Calculated properties

In₂Li₃ (space group R3̄m, No. 166) by r2SCAN => mean atomic volume 19 A^3/atom; vs experiment: volume = 19.18 Å³/atom (diffraction)
beta-In₂S₃ by r²SCAN+rVV10 => mean atomic volume 24 A^3/atom; vs experiment: volume = 23.49 Å³/atom (293 K, diffraction)
Hf₂PS₂ (space group P3̄m1, No. 164) by r2SCAN => mean atomic volume 21 A^3/atom
AlTaSc₂C₂ (space group P6₃/mmc, No. 194) by PBEsol => mean atomic volume 15 A^3/atom
TaVOs (space group I4mm) by r2SCAN => mean atomic volume 15 A^3/atom
Al₃MgBa₂ (space group R3̄m, No. 166) by r2SCAN => mean atomic volume 27 A^3/atom
Tl₄SiS₄ (space group I4̄, No. 82) by r²SCAN+rVV10 => mean atomic volume 27 A^3/atom
MoVS₃ (space group P2₁/m, No. 11) by r2SCAN => mean atomic volume 17 A^3/atom
AgRbS (space group Cmcm, No. 63) by r²SCAN+rVV10 => mean atomic volume 28 A^3/atom
GaLiGeSe₄ (space group I4̄, No. 82) by r²SCAN+rVV10 => mean atomic volume 25 A^3/atom
IrRaB (space group Cmce, No. 64) by r2SCAN => mean atomic volume 23 A^3/atom
Ga₂NbTi₃ (space group P3̄m1, No. 164) by r2SCAN => mean atomic volume 16 A^3/atom
Al₃W (space group C2/m, No. 12) by r2SCAN => mean atomic volume 15 A^3/atom
Na6MgCH4I8 (space group Pmm2) by r2SCAN => mean atomic volume 29 A^3/atom
BeZrB₄ (space group Cmmm, No. 65) by PBE => mean atomic volume 9 A^3/atom
BaSmO(BO3) (space group P-6m2) by r2SCAN => mean atomic volume 15 A^3/atom
GaCoMg (space group P4/nmm, No. 129) by r2SCAN => mean atomic volume 16 A^3/atom
BiNa₂KF₆ (space group R3, No. 146) by r2SCAN => mean atomic volume 16 A^3/atom
BaMo2N4 (space group P6322) by r2SCAN => mean atomic volume 18 A^3/atom
PdCs₃F₅ (space group P4/mbm, No. 127) by r²SCAN+rVV10 => mean atomic volume 22 A^3/atom
PtBa₂ (space group P3̄m1, No. 164) by PBEsol => mean atomic volume 43 A^3/atom
1T-TaS₂ by r²SCAN+rVV10 => mean atomic volume 19 A^3/atom; vs experiment: TaS2 (Fmm2): volume = 35.06 Å³/atom (diffraction)
Al₃AuMg₂ (space group P6₃/mmc, No. 194) by PBEsol => mean atomic volume 18 A^3/atom
Cu₂Sb (space group P4/nmm, No. 129) by PBEsol => mean atomic volume 16 A^3/atom; vs experiment: volume = 16.28 Å³/atom (diffraction)